DFT results

crystal  space group  system  method  remark  result  expt.
SrAg₂S₂  I4₁/amd  uniaxial [100] strain of +0.75%  DFT (PBEsol)  -  theoretical band gap 1.91 eV  -
PbSiGe₂  Amm2  -  r2SCAN meta-GGA  -  lattice constant a 4.144 Å; lattice constant b 8.411 Å; lattice constant c 11.98 Å; density 6.053 g/cm³; mean distance to the nearest neighbour 2.491 Å; shortest distance from Si to its first shell of neighbours 2.402 Å  -
Nb₂Ta₃Mo₄  P3̄m1  -  TM  -  theoretical band gap 0.00 eV  -
TaTi₂Se₄Te₂  P3m1  under biaxial strain of +2% in the (0001) plane  rMS-RPBEl  doubtful: the average over energy may be far from the value at the Fermi level itself, and can even change the other way  density of states within about 0.2 eV of the Fermi level 0.731 states/eV per atom  -
Nb₂Pt  P4/nmm  -  HSE06 hybrid DFT  -  density of states within about 0.2 eV of the Fermi level 0.627 states/eV per atom  -
MgY2Ni9  R3m  +1.5% biaxial strain in the (10-10) plane  HSEsol  -  net moment 0.28 μB/atom  -
CaBi₂SnO₆  R3  -  DFT (PBEsol)  -  mean electron mass 1.15 m_e  -
rhombohedral AgBiSe2  R-3m  at 6 GPa  M11  -  theoretical band gap 4.71 eV  AgBiSe2 (P-3m1) at ambient pressure: band gap = 0.6 eV (at an unstated temperature)
ZnHgAs₂P₂  C2  ordering with C2 symmetry, 83% of pairs unlike  DFT (PBEsol)  -  energy of formation 0.01 eV/atom  -
Mn₆O  P3̄1m  uniaxial [112̄0] strain of -2.25%, laterally clamped  DFT-LDA  -  density of states within about 0.2 eV of the Fermi level 1.122 states/eV per atom  -
Al6Se5S  P3m1  at 1 GPa  rev-vdW-DF2  -  volume 23.7 Å³/atom  -
CsLuCl2Br2  R3m  -  r2SCAN meta-GGA  -  lattice constant a 5.079 Å; lattice constant c 27.13 Å; density 4.426 g/cm³; mean distance to the nearest neighbour 2.870 Å; shortest distance from Lu to its first shell of neighbours 2.563 Å; longest distance from Lu to its first shell of neighbours 2.980 Å  -
Nb₄W₂Mo₃  P3̄m1  under biaxial strain of -0.5% in the (0001) plane  PET-OMat-S (machine-learned potential)  -  energy relative to the unstrained cell 0.687 meV/atom; mean in-plane stress, positive in tension -1.301 GPa  -
stillwellite-type PbBPO₅  -  +2.4% biaxial (101̄0) strain at constant perpendicular cell length  PET-OMat-S (machine-learned potential)  -  energy relative to the unstrained cell 8.216 meV/atom; mean in-plane stress, positive in tension 3.291 GPa  -
Sr₂Pd₄ZnSi₃  P4̄m2  -  WC  -  density of states within about 0.2 eV of the Fermi level 0.512 states/eV per atom  -
Ca2IrGaO6  C2/m  -  r2SCAN meta-GGA  doubtful: two programs disagree under PBEsol  density of states within about 0.2 eV of the Fermi level 0.377 states/eV per atom; spin polarisation near the Fermi level -98.38 %  -
Na₂PdI₆  R3̄  -  PET-MAD-S 1.6+D3(BJ) (machine-learned potential)  without LO-TO splitting  top optical phonon 204 cm-1  -
Ti₂PdNi₃Al₂  P3m1  uniaxial [11̄00] strain of -1%  EAM (force field)  -  volume 15.5 Å³/atom  -
CaBi₂SiO₆  R3  -  SevenNet-l3i5 (machine-learned potential)  -  elastic constant C44 32.98 GPa; Poisson's ratio (Hill average) 0.368; longitudinal speed of sound in a polycrystal 4.200 km/s; transverse speed of sound in a polycrystal 1.919 km/s; elastic Debye temperature 273.5 K  -
TiRuNi₃Al₃  Amm2  uniaxial [100] strain of -1.6%  MS0  -  density of states within about 0.2 eV of the Fermi level 0.628 states/eV per atom  -
CaIn₂CdCl₆  R3  -  PET-OMAD-S (machine-learned potential)  -  shear modulus (Hill average) 7.47 GPa; Young's modulus (Hill average) 20.46 GPa; elastic constant C11 43.44 GPa; elastic constant C12 31.82 GPa; elastic constant C13 19.77 GPa; elastic constant C33 25.15 GPa  -
Rh₂Pd₂SbAs  P4mm  uniaxial [110] strain of -1%  r2SCAN meta-GGA  -  density of states within about 0.2 eV of the Fermi level 0.147 states/eV per atom; energy relative to the unstrained cell 0.935 meV/atom; uniaxial stress, positive in tension -1.839 GPa  -
AuBF₅  P4/n  -  DFT-LDA  doubtful: differences from other cells or methods may come from unequal k-meshes, smearings or other settings  density of states within about 0.4 eV of the Fermi level 0.201 states/eV per atom  -
Sr₂ZrTiN₄  P4mm  -  HSE06 hybrid DFT  -  theoretical band gap 2.04 eV  -